First-principles data

Crystal & Space group & Case & Method & Remark & Result & experiment \\
\hline
Cr2Sr2OTe2F2 & I4/mmm, No. 139 & at 12 GPa & HSE06 & - & D(E) averaged from about 0.2 eV below to about 0.2 eV above EF 0.062 states/eV per atom; DOS spin polarization near EF 100 %; maximum site-projected spin moment 3.271 μ_B & - \\
hafnium silicate & I4_1/amd, No. 141 & +1% biaxial strain in the (100) plane & OFR2 & - & volume 10.8 Å^3/atom & unstrained HfSiO4 (I41/amd): volume = 10.73 Å³/atom (diffraction) \\
BaPdP & P63/mmc & - & PET-OMAD-S (machine-learned potential) & without LO-TO splitting & highest Γ-point phonon frequency 300 cm^-1 & - \\
AlSc4N5 & I4/m, No. 87 & - & r2SCAN & - & E_f -1.96 eV atom⁻¹ & - \\
Cd3BeSe2Te2 & Pmm2, No. 25 & - & r2SCAN & - & volume 28.6 Å^3/atom & - \\
tantalum pentoxide & Pmmn, No. 59 & +1.6% biaxial strain in the (100) plane & PET-OMAD-S (machine-learned potential) & - & mean κ_lat (T = 300 K) 12.84 W/(m K); mean phonon thermal conductivity κph at 300 K, excluding phonon-isotope scattering 12.85 W/(m K) & Ta2O5 (phase not stated): thermal conductivity = 0.12 W/(m K) (cross-plane, 0.5-2.0 um sputtered film on silicon) \\
MgLiRbCl4 & I4mm, No. 107 & - & HSE06 & - & CBM effective mass 0.47 m_0 & - \\
Zn2BeS3 & Imm2, No. 44 & - & PBEsol & - & CBM effective mass 0.23 m_0 & - \\
potassium orthovanadate & I-42m, No. 121 & -1% biaxial strain in the (001) plane & r2SCAN & - & strain energy per atom 0.422 meV per atom; mean in-plane normal stress in the tension-positive convention -0.340 GPa & - \\
wurtzite magnesium telluride & - & - & PBEsol & - & vt (polycrystal) 1.718 km s⁻¹; elastic-constant Debye temperature TD 178.8 K & - \\
Sc2S2Te & P-3m1, No. 164 & - & r2SCAN & - & volume 22.9 Å^3/atom & - \\
Ba2Y2Ag2SeS5 & Cm & - & PBEsol & - & min. optical phonon freq. at Γ (imag. as negative) 20.40 cm^-1 & - \\
W2B & I4/mcm & +1.5% uniaxial strain along [100] & r2SCAN & - & volume 12.3 Å^3/atom & unstrained W2B (I4/mcm): volume = 12.26 Å³/atom (diffraction) \\
CdAgCsSe2 & Cmme, No. 67 & - & SevenNet-0 (machine-learned potential) & - & elastic-constant Debye temperature TD 104.7 K & - \\
Al4Ga3ScN8 & P3m1, No. 156 & - & rSCAN & doubtful: it includes the strain energy of another functional's geometry & E_f -1.25 eV atom⁻¹ & - \\
ZnCu2SiO4 & C2/m, No. 12 & - & PBE0 & - & elastic-constant Debye temperature TD 505.0 K & - \\